{"formula": "L12 Pt3Cd (110) surface", "xc": "DFT-PBE", "work function [eV]": 4.85}
{"formula": "cubic MoAl12 (111) surface", "sg": "Im-3", "xc": "DFT-r2SCAN", "work function [eV]": 4.33}
{"formula": "orthorhombic SrPdSb (210) surface", "sg": "Pnma", "xc": "r²SCAN+rVV10", "work function [eV]": 3.74}
{"formula": "CrB-type ThCo (010) surface", "case": "nonmagnetic calculation", "xc": "DFT-PBE", "work function [eV]": 2.74}
{"formula": "cubic ScPd (111) surface", "sg": "Pm-3m", "xc": "r²SCAN+rVV10", "work function [eV]": 3.49}
{"formula": "cubic Ta3Sn (211) surface", "sg": "Pm-3n", "xc": "DFT-r2SCAN", "work function [eV]": 4.01}
{"formula": "orthorhombic PrNiH4 (010) surface", "sg": "Cmcm", "case": "nonmagnetic calculation", "xc": "DFT-r2SCAN", "work function [eV]": 3.14}
{"formula": "orthorhombic PtBeSi (011) surface", "sg": "Pnma", "xc": "DFT-r2SCAN", "work function [eV]": 4.87}
{"formula": "tetragonal SrAu3Ge (201) surface", "sg": "P4/nmm", "xc": "DFT-PBE", "work function [eV]": 3.81}
{"formula": "orthorhombic BaGe (barium monogermanide)", "sg": "Cmcm", "case": "(010) face", "xc": "r²SCAN+rVV10", "work function [eV]": 1.81}
{"formula": "HfTa", "sg": "Pm-3m", "case": "(110) surface", "xc": "DFT-PBE", "work function [eV]": 4.14}
{"formula": "CsCl-type ScRh (111) surface", "xc": "DFT-r2SCAN", "work function [eV]": 3.64}
{"formula": "monoclinic Ba2IrPtGa2 (101) surface", "sg": "P2_1/m", "xc": "r²SCAN+rVV10", "work function [eV]": 1.96}
{"formula": "cubic NiPtBe2 (110) surface", "sg": "Fm-3m", "case": "nonmagnetic calculation", "xc": "DFT-PBE", "work function [eV]": 5.20}
{"formula": "L12 TaIr3 (111) surface", "sg": "Pm-3m", "xc": "DFT-PBE", "work function [eV]": 5.25}
{"formula": "ThCr2Si2-type BaPd2As2 (103) surface", "sg": "I4/mmm", "xc": "r²SCAN+rVV10", "work function [eV]": 3.50}
{"formula": "orthorhombic LaNiSn (210) surface", "sg": "Pnma", "case": "nonmagnetic calculation", "xc": "DFT-r2SCAN", "work function [eV]": 3.35}
{"formula": "orthorhombic Mg2Pt (111) surface", "sg": "Fddd", "xc": "DFT-r2SCAN", "work function [eV]": 3.65}
{"formula": "monoclinic Y2Hf4W9Re3 (001) surface", "sg": "C2/m", "xc": "DFT-PBE", "work function [eV]": 2.57}
{"formula": "cubic LiLa3 (111) surface", "sg": "Pm-3m", "xc": "DFT-PBE", "work function [eV]": 3.05}
{"formula": "tetragonal ThRu2Ge2 (103) surface", "sg": "I4/mmm", "xc": "DFT-r2SCAN", "work function [eV]": 4.08}
{"formula": "cubic BaPtGe (210) surface", "sg": "P2_13", "xc": "DFT-r2SCAN", "work function [eV]": 3.08}
{"formula": "orthorhombic LuIrSi (101) surface", "sg": "Pnma", "xc": "DFT-r2SCAN", "work function [eV]": 3.20}
{"formula": "monoclinic SrMo2N3 (20-1) surface", "sg": "C2/m", "xc": "r²SCAN+rVV10", "work function [eV]": 2.07}
{"formula": "tetragonal Rh2BeH2 (001) surface", "sg": "I4/mmm", "xc": "DFT-PBE", "work function [eV]": 5.62}
{"formula": "tetragonal Hf3Rh4Cd2 (001) surface", "sg": "I4/mmm", "xc": "r²SCAN+rVV10", "work function [eV]": 3.23}
{"formula": "cubic BaLaRh4 (100) surface", "sg": "F-43m", "xc": "DFT-PBE", "work function [eV]": 2.76}
{"formula": "Hf7Rh8Hg3Cd2", "sg": "P4/mmm", "case": "(001) surface, another cut", "xc": "r²SCAN+rVV10", "work function [eV]": 4.57}
{"formula": "Pd", "sg": "Fm-3m", "case": "(111) surface", "xc": "DFT-PBE", "work function [eV]": 5.24, "experiment": "work function = 5.55 eV ((111) face)"}
{"formula": "tetragonal NaThPb4 (001) surface", "sg": "P4/mmm", "xc": "r²SCAN+rVV10", "work function [eV]": 2.34}
{"formula": "CrB-type LaGa (010) surface", "sg": "Cmcm", "xc": "DFT-PBE", "work function [eV]": 2.54}
{"formula": "Ir2Si", "sg": "Pnma", "case": "(001) surface", "xc": "DFT-r2SCAN", "work function [eV]": 5.05}